TiSiC2 [Pmn2_1, #31]; r2SCAN+SOC; calculated band gap 1.28 eV
BiSbSTeSe [Cm], -1% biaxial strain in the (100) plane; HSE06+D3(BJ); calculated band gap 0.63 eV
SnGeSi4 [I-4m2], -0.75% biaxial strain in the (001) plane; r2SCAN0; calculated band gap 1.57 eV
CdZnSSe [Cm, #8]; GLLB-SC; calculated band gap 2.10 eV [expt.: Cd0.5Zn0.5S0.5Se0.5 (wurtzite, P63mc): band gap = 2.43 eV (film, 300 K, optical transmission)]